{"compound": "ordered Nb0.5Ta0.5Al3", "space_group": "No. 123", "method": "HISS", "theoretical energy band gap [eV]": 0.00}
{"compound": "GaAl2PAs2", "space_group": "I-4m2", "system": "+1% uniaxial strain along [001]", "method": "SCAN", "theoretical energy band gap [eV]": 1.63}
{"compound": "GeSiO4", "space_group": "Cmmm", "system": "at 9 GPa", "method": "rMGGAC", "theoretical energy band gap [eV]": 4.70}
{"compound": "RbHS", "space_group": "No. 63", "system": "pressure: 3 GPa", "method": "MS-PBEl", "remark": "doubtful: it relaxed to a cell whose proportions differ from the given one's by over 8%", "theoretical energy band gap [eV]": 4.06}
{"compound": "In6SbAs5", "space_group": "Cm", "method": "PBEsol", "theoretical energy band gap [eV]": 0.00}
{"compound": "rock-salt ZrN", "method": "revTPSS", "theoretical energy band gap [eV]": 0.00, "measured": "band gap = 0 eV (a metal, no gap)"}
{"compound": "Zn2SnCdTe4", "space_group": "No. 12", "method": "HISS", "theoretical energy band gap [eV]": 0.00}
{"compound": "cubic ReO3", "method": "MS-B86bl", "theoretical energy band gap [eV]": 0.00, "measured": "band gap = 0 eV (metallic, no gap)"}
{"compound": "Sr3Al2As4", "space_group": "C2/c", "method": "PBEsol+D3(BJ)", "theoretical energy band gap [eV]": 1.12}
{"compound": "FeCr2S4", "space_group": "C2/m", "method": "r2SCAN+rVV10", "theoretical energy band gap [eV]": 0.00}
{"compound": "Zr6InGa2N3", "space_group": "C2/m", "method": "r2SCAN+rVV10", "theoretical energy band gap [eV]": 0.00}
{"compound": "rutile-type RuO2", "system": "(110) biaxial strain, ε = +3%", "method": "HSE06", "theoretical energy band gap [eV]": 0.00, "measured": "unstrained RuO2 (P42/mnm): band gap = 0 eV (a metal, no gap)"}
{"compound": "CaGeBr4", "space_group": "No. 12", "system": "keeping the CaGeCl4 lattice", "method": "HSE06", "theoretical energy band gap [eV]": 3.13}
{"compound": "ScRhZn3Cd", "space_group": "R3m", "method": "mBEEF", "theoretical energy band gap [eV]": 0.31}
{"compound": "Sn2ZrHfO8", "space_group": "No. 71", "method": "DD-RSH-CAM", "theoretical energy band gap [eV]": 5.40}
{"compound": "PbScAgO4", "space_group": "No. 82", "system": "keeping the AgScGeO4 lattice", "method": "r2SCAN", "theoretical energy band gap [eV]": 0.45}